Calculations on the (10-10) trigonal C1 N2 Ti3 surface (space group P-3m1) (7.9 Å film) with DFT (r2SCAN) yield a DOS near EF (about ±0.2 eV) of 0.405 states/eV per atom.
With WC, we obtain for the (100) tetragonal LaVO4 surface (space group I41/amd) (3.8 Å film) an IP of 6.69 eV.
Calculations on cubic Cd3 Te4 Zn1 (space group P-43m) with DFT (PBEsol) yield an atomic volume of 32.3 Å³/atom.
Calculations on monoclinic Mo1 S1 Te3 W1 (space group Pm) with DFT (LDA) (remark: doubtful: it includes the strain energy of another functional's geometry) yield a formation energy of -0.35 eV/atom.
Calculations on the (11-20) surface of GaAlPSb (space group R3m) (8.2 Å film) with SevenNet-0 (machine-learned potential) yield an E_surf of 0.43 J m⁻².
Calculations on the (0001) alpha-quartz GeO2 surface (7.7 Å film) with PBE+D3(BJ) yield an electron affinity χ of 5.48 eV.
With DFT (PBE), we obtain for the (001) orthorhombic Pt1 Si1 Ti1 surface (space group Pnma) (11.1 Å film) an average nearest-neighbour interatomic distance of 2.488 Å, a z_max − z_min of the slab's atomic positions of 9.600 Å and a minimum distance between any two atoms of 2.388 Å.
With revPBE+D3, we obtain for zinc-blende BP an atomic volume of 11.6 Å³/atom. In the lab, it shows a volume of 11.68 Å³/atom (diffraction).
With DFT (PBE), we obtain for monoclinic Al1 In1 O6 Sc2 (space group Cm) a mean separation ⟨d⟩ between scandium and its 4 closest neighbors of 2.037 Å.
Calculations on cubic Au (space group Im-3m) with EAM (force field) yield an atomic volume of 16.7 Å³/atom. Experimentally, Au (Fm-3m) has a volume of 16.88 Å³/atom (293 K, diffraction).
Calculations on the (100) tetragonal Pd1 Pt1 surface (space group P4/nmm) (6.9 Å film) with DFT (r2SCAN) (remark: doubtful: it includes the strain energy of another functional's geometry) yield an E_surf of 1.89 J m⁻².
With DFT (PBE), we obtain for the (11-20) trigonal As2 B1 In1 surface (space group P3m1) (7.5 Å film) an IP of 4.55 eV.
Calculations on a 2D sheet of tetragonal I1 La1 O1 (space group P4/nmm) (2 layers) with r2SCAN+rVV10 yield a calculated band-gap energy of 3.83 eV. Experiment gives bulk I1 La1 O1 (P4/nmm) a band gap of 4.82 eV (powder, diffuse reflectance).
Calculations on a neutral Sc vacancy in hexagonal O2 S1 Sc2 (space group P63/mmc) (30-atom cell, from the pure elements) with DFT (r2SCAN) yield an E_f of 11.84 eV.
With PBE0@PBE, we obtain for a 2D sheet of monoclinic Br6 Mg2 Sn1 (space group C2/m) (1 layer) a calculated minimum direct energy gap of 4.761 eV.
Calculations on the (100) surface of MnCoSi (space group Pnma) (8.4 Å film) with BLYP yield a net magnetic moment μ of 1.25 Bohr magnetons per atom.
Calculations on HfO2 (space group Pca21) with DFT (r2SCAN) yield a lattice constant a of 5.247 Å, a unit-cell parameter b of 5.030 Å and a lattice parameter c of 5.060 Å.
With SevenNet-l3i5 (machine-learned potential), we obtain for Ir3Ni2 (space group C2/m) a minimum optical phonon frequency ω_min at the Γ point (imaginary modes negative) of 87.00 1/cm.
With PBE+D3, we obtain for the (10-10) surface of wurtzite CdS (space group P63mc) (10.9 Å film) an IP of 5.96 eV. Experimentally, CdS (P63mc) has an ionisation energy of 7.21 eV.
With DFT (PBE), we obtain for a (111)-oriented film of Rb2 S1 (about 9 Å thick, with K for the outermost Rb) an IP of 3.30 eV.
With PET-OMat-S (machine-learned potential), we obtain for monoclinic C6 Hf1 Mo1 Ta2 W2 (space group Pm) a formation energy of -0.30 eV/atom.
With PW91, we obtain for the (110) triclinic As4 Co1 Cu1 surface (space group P-1) (11.6 Å film) a DOS near EF (about ±0.2 eV) of 0.533 states/eV per atom.
Calculations on Pb substituting for In in KInTe2 (space group I4/mcm) (1 in 8) with DFT (PBEsol) yield a substitution energy E_sub of 0.81 eV.
With DFT (PBEsol), we obtain for orthorhombic Ge3 Si2 Sn1 (space group Imm2) a formation energy of 0.05 eV/atom.
Calculations on tetragonal O4 Si1 Sn1 (space group I41md) with DFT (PBE) yield a calculated band-gap energy of 2.11 eV.
Calculations on the (010) orthorhombic Au1 Cu1 Sn8 surface (space group C222) (11.8 Å film) with PBE+rVV10L yield a workfunction of 4.07 eV.
Calculations on trigonal S1 Se1 W1 (space group P-3m1) with vdW-DF-cx yield a calculated minimum direct energy gap of 1.715 eV. In experiments on S1 Se1 W1 (alloy, P63/mmc), the optical gap is 1.77 eV (1 layer, micro-photoluminescence peak).
Calculations on a neutral C vacancy (site 2 of 3) in monoclinic C3 Si5 (space group Pm) (32-atom cell, Si-rich) with DFT (PBEsol) yield an E_f of 0.24 eV.
With DFT (LDA), we obtain for a 2D sheet of tetragonal PbO (3 layers) an electron affinity χ of 3.15 eV.
Calculations on orthorhombic Hf1 O8 Ti2 Zr1 (space group C222) with DFT (PBE) (remark: doubtful) yield a hole conductivity effective mass (directional harmonic mean) of 2.733 m₀.
With GLLB-SC, we obtain for trigonal In2 S1 Se1 (space group P3m1) a hole conductivity effective mass (directional harmonic mean) of 0.260 m₀.
With HSE06@PBE, we obtain for the (11-20) trigonal Al1 In1 P2 surface (space group P3m1) (10.0 Å film) an electron affinity χ of 3.73 eV.